Task: estimate the SCAN result for YScPd2 (Fm-3m).
Answer: mean atomic volume 19 A^3/atom

Task: estimate the r²SCAN+rVV10+SOC result for cubic GaAgCsFrCl6 (No. 216).
Answer: mean atomic volume 27 A^3/atom

Q: What does PET-MAD-S 1.6 (machine-learned potential) give for tetragonal lithium zinc arsenide (No. 129) (remark: without LO-TO splitting)?
A: The top zone-centre optical mode is 335 cm-1.

Q: What does r2SCAN give for cubic PtCu2 (No. 227)?
A: The average DOS within approximately ±0.2 eV of the Fermi level is 0.318 states/eV per atom, the free-carrier plasma energy averaged over all directions is 6.461 eV and the orientation-averaged ρλ product is 9.726 10⁻¹⁶ Ω m².

Task: estimate the PBEsol+DMFT result for monoclinic Ti3ZrHf2N6 (No. 12) (pressure: 3 GPa).
Answer: max. long-lived d moment (PM state) 0.105 μB, largest instantaneous d-shell magnetic moment 1.438 μB and quasiparticle mass renormalization 1.148

Q: What does r2SCAN give for hexagonal ZnCaGe (No. 194) (constrained to the CaZnSi lattice)?
A: The calculated energy band gap is 0.0 eV.

Measurements on unstrained In2S3 (β, I41/amd) find a smallest direct gap of 2.03 eV (300 K, optical).
Q: What does HSE06 give for monoclinic indium sulphide (No. 12) (constrained to the Sn2S3 lattice)?
A: The calculated smallest direct gap is 1.888 eV.

Q: What does HSE06 give for trigonal Zn2SeTe (No. 156)?
A: The lowest zone-center optical phonon frequency (negative if imaginary) is 28.77 cm-1.

Task: estimate the r2SCAN result for rhombohedral Y2SH4 (No. 166).
Answer: cell parameter a 3.718 Å, c lattice constant 20.88 Å, theoretical density 4.263 g/cm3 and average nearest-neighbour interatomic distance 2.273 Å

Experimentally, unstrained SrO (Fm-3m) has a highest zone-centre phonon of 224.2 cm⁻¹ (TO mode).
Q: What does PBEsol give for rock-salt SrO (Fm-3m) (+1.5% uniaxial strain along [001]) (remark: without LO-TO splitting)?
A: The top zone-centre optical mode is 214 cm-1.

Task: estimate the optB88-vdW result for rhombohedral SnLuSbTe4 (No. 160).
Answer: average electron effective mass 0.20 mₑ

Q: What does r2SCAN give for tetragonal Au4Sc (No. 87) (+1.6% axial strain in the [110] direction)?
A: The average DOS within approximately ±0.2 eV of the Fermi level is 0.276 states/eV per atom, the strain energy per atom is 1.321 meV per atom and the tension-positive uniaxial stress is 1.552 GPa.